DFT results

PET-OMAD-S (machine-learned potential) run on HgCdSTe (P3m1, No. 156), -0.75% uniaxial strain along [11-20] (remark: without LO-TO splitting) finished: maximum zone-center phonon frequency (no LO-TO splitting) = 239 cm-1
GGA-PBE run on NaKClI (R3m, No. 160), at 2 GPa finished: static relative permittivity = 5.6
GGA-PBE run on ZrS2, 2D sheet, -1% biaxial strain in its plane finished: valence band maximum below the vacuum level = 6.40 eV
GGA-PBEsol run on MnRh2O4 (Fd-3m), -2.4% biaxial strain in the (001) plane finished: mass per unit volume = 7.055 g/cm^3, mean nearest-neighbor separation = 2.009 Å, shortest Rh–neighbor distance in the first coordination shell = 2.033 Å, distance from rhodium to the furthest atom in its first coordination sphere = 2.046 Å, strain perpendicular to the (001) plane = 3.054 %
SCAN run on Al6N5P (P3m1, No. 156) finished: N(E) within ~0.4 eV of EF = 0.055 states/eV per atom
GGA-PBE run on TiS2, 2D sheet finished: EA = 5.72 eV
DFT-LDA run on Cu4TiS4 (I-42m, No. 121), -4.5% biaxial strain in the (001) plane finished: calculated band gap = 1.33 eV
GGA-PBE run on RbCu3HfSe4 (P-43m, No. 215) (remark: doubtful: it includes the strain energy of another functional's geometry) finished: heat of formation = -0.59 eV per atom
GGA-PBEsol run on Pb2ZrNbO6 (P4mm, No. 99), at 7.5 GPa finished: N(E) within ~0.2 eV of EF = 0.399 states/eV per atom
GGA-PBE run on SrSnPb2 (P4/mmm, No. 123), at 0.5 GPa finished: average volume per atom = 30.8 Å3/atom
optB88-vdW run on BaSrZr2S6 (P-6m2, No. 187) finished: heat of formation = -2.07 eV per atom
EAM (force field) run on CoCuAl (P3m1) (remark: doubtful: it relaxed to a cell whose proportions differ from the given one's by over 8%; without LO-TO splitting) finished: maximum zone-center phonon frequency (no LO-TO splitting) = 262 cm-1
GGA-PBE run on wurtzite GaN (P63mc), +3.6% shear strain between [0001] and [11-20] (remark: without LO-TO splitting) finished: maximum zone-center phonon frequency (no LO-TO splitting) = 653 cm-1 [experiment: unstrained GaN (P63mc): highest zone-centre phonon 692 cm⁻¹ (300 K, inelastic x-ray scattering)]
MACE-MPA-0 (machine-learned potential) run on Al2AsSb (R3m, No. 160) finished: bulk elastic modulus = 61 GPa
MACE-MPA-0 (machine-learned potential) run on HfCo6Ge3Si3 (P-6m2, No. 187), +0.75% uniaxial strain along [11-20] finished: E_strain = 0.576 meV/atom, longitudinal stress in uniaxial tension (+) or compression (−) = 1.925 GPa
HSE run on B3NP2 (P3m1) finished: calculated minimum direct energy gap = 1.443 eV
LAK run on LaTaO4 (P-4m2, No. 115), on the lattice of LuTaO4 finished: hole conductivity effective mass (directional harmonic mean) = 1.145 m_e
MACE-MPA-0 (machine-learned potential) run on CoRuSi4 (I41/amd) finished: second-order elastic constant C11 = -1526 GPa, second-order elastic constant C12 = 1889 GPa, second-order elastic constant C13 = 162.0 GPa, second-order elastic constant C33 = 195.0 GPa, second-order elastic constant C44 = 29.34 GPa
HSE run on CrCl3, 2D sheet, +2% biaxial strain in its plane finished: EA = 4.44 eV
GFN1-xTB (tight binding) run on Co3Ni5Si3Ge (Pm, No. 6) finished: isotropic shear modulus μ (Hill approximation) = 34.40 GPa, modulus of elasticity (Hill average) = 92.70 GPa, Poisson's ratio (Voigt–Reuss–Hill average) = 0.347, longitudinal wave speed cL in a polycrystal = 4.402 km s⁻¹, transverse elastic wave velocity in the polycrystal = 2.129 km s⁻¹, Debye characteristic temperature from elastic data = 316.2 K
GGA-PBE run on ZrTiO4 (P-4m2), at 6 GPa finished: (V − V0)/V0 = -3.619 %
GGA-PBE run on ZrTa2Nb2N5 (R3m, No. 160) finished: heat of formation = -1.07 eV per atom
PBE+D3(BJ) run on tetradymite-type Sb2SeTe2, -1.6% biaxial strain in the (0001) plane finished: strain perpendicular to the (0001) plane = 1.695 %
GGA-PBE run on Na2ZnGe (Cmcm, No. 63), +1.2% shear strain between [010] and [100] finished: E_strain = 0.157 meV/atom, σ_shear = 0.121 GPa
GGA-PBE run on Sc2AlGaN4 (P-1), P-1 order with 80% unlike pairs finished: hole conductivity effective mass (directional harmonic mean) = 0.404 m_e, isotropic shear modulus μ (Hill approximation) = 131.8 GPa, modulus of elasticity (Hill average) = 324.4 GPa, Γ-point frequency of the computational cell's topmost phonon branch = 679.0 cm-1, energy relative to the Cm ordering = 3.692 meV/atom, Poisson's ratio (Voigt–Reuss–Hill average) = 0.231
GGA-PBE run on tavorite LiHFePO5, no spin finished: average volume per atom = 9.2 Å3/atom [experiment: LiHFePO5 (P-1): volume 9.72 Å³/atom (diffraction)]
GGA-PBEsol run on Mn3Ge (Pm-3m, No. 221) finished: magnetization M = 1.25 μB per atom [experiment: Mn3Ge (D0_22, I4/mmm): saturation moment per atom 0.23 μB (298 K, composition Mn3.4Ge)]
MACE-MPA-0 (machine-learned potential) run on Sc2GaN3 (P-6m2, No. 187) finished: heat of formation = -1.30 eV per atom
PBE+D3(BJ) run on GaS (P-6m2), +3% biaxial strain in the (0001) plane finished: average volume per atom = 22.3 Å3/atom [experiment: unstrained GaS (P63/mmc): volume 21.57 Å³/atom (diffraction)]
GGA-PBE run on Hf3N2S3 (P-62m, No. 189) (remark: doubtful: it includes the strain energy of another functional's geometry) finished: heat of formation = -0.75 eV per atom
GGA-PBEsol run on YSc4N5 (I4/m, No. 87) finished: a-axis length = 7.197 Å, c = 4.570 Å, mass per unit volume = 4.752 g/cm^3, mean nearest-neighbor separation = 2.215 Å
PW91 run on TaNbP2 (Imm2, No. 44) finished: average volume per atom = 16.0 Å3/atom